DFT results

## Li-Y-Zn-Al compound LiY4Zn2Al (R-3m)
SG4 results
atomic volume: 22.8 Å³ per atom

## V-Mo-Sn compound V3Mo3Sn2 (R32)
LAK results
atomic volume: 16.4 Å³ per atom

## MgCd3Se4 (magnesium cadmium selenide) (P-43m)
MACE-MPA-0 (machine-learned potential) results
atomic volume: 29.4 Å³ per atom

## Sn2GePb5 (Pm), +3% biaxial strain in the (001) plane
PBEsol results
atomic volume: 38.5 Å³ per atom

## MgZnS2 (magnesium zinc sulfide) (P-4m2), (001)-plane biaxial strain: -1%
r²SCAN results
atomic volume: 20.9 Å³ per atom

## V-Mo compound V3Mo5 (P4/mmm), P = 16 GPa
r2SCAN+rVV10 results
atomic volume: 13.7 Å³ per atom

## Mg-Ag-Cu compound Mg3AgCu2 (P-3m1)
PET-OMat-S (machine-learned potential) results
atomic volume: 16.6 Å³ per atom

## ZnCdGa4O8 (zinc cadmium gallium oxide) (C2/m)
PBEsol results
atomic volume: 10.8 Å³ per atom

## CsMgSbBr6 (P312)
PET-OMat-S (machine-learned potential) results
atomic volume: 41.2 Å³ per atom

## B-tantalum pentoxide (C2/c)
HSE06 results
atomic volume: 12.0 Å³ per atom
measured: Ta2O5 (Pmmm): volume = 12.73 Å³/atom (diffraction)

## fluorite-type nickel disilicide
TPSS results
atomic volume: 13.1 Å³ per atom
measured: volume = 13.17 Å³/atom (diffraction)

## Heusler SnFeCo2 (Fm-3m)
rMS-RPBEl results
atomic volume: 13.3 Å³ per atom

## As2Se3 (R-3m), +1.2% biaxial strain in the (0001) plane
LDA results
atomic volume: 21.9 Å³ per atom
measured: unstrained As2Se3 (P21/c): volume = 25.62 Å³/atom (diffraction)

## W-Ir compound WIr (P4/nmm)
PBEsol results
atomic volume: 14.9 Å³ per atom
measured: WIr (Pmma): volume = 14.78 Å³/atom (diffraction)

## Ga2B2N3As (Cm)
PET-OMat-S (machine-learned potential) results
atomic volume: 10.8 Å³ per atom

## Hf-Pt-Ni-Al compound HfPtNiAl (F-43m)
LDA results
atomic volume: 14.7 Å³ per atom